Calculations on GeSc2SeTe3 (space group Imm2) with HSEsol (remark: doubtful: the step to a band edge, which was taken from another method's bands, may not hold here) yield a calculated band gap of 0.7 eV.

With DFT-PBE, we obtain for ordered Sn0.5Ge0.5 (space group Pmma) a calculated band gap of 0.0 eV.

Calculations on the TiAgAl2 (110) surface (space group P4/mmm) (6.1 Å film) with DFT-PBE yield a workfunction of 4.2 eV.

Calculations on yttrium nickel borocarbide (space group I4/mmm) with DFT-PBEsol yield a unit-cell edge length a of 3.501 Å, a c-axis length of 10.34 Å, a theoretical density of 6.289 g/cm3, a nearest-neighbor distance averaged over all atoms of 1.847 Å and a shortest nearest-neighbor distance of 1.493 Å. Experiment gives it a = 3.533 Å (diffraction).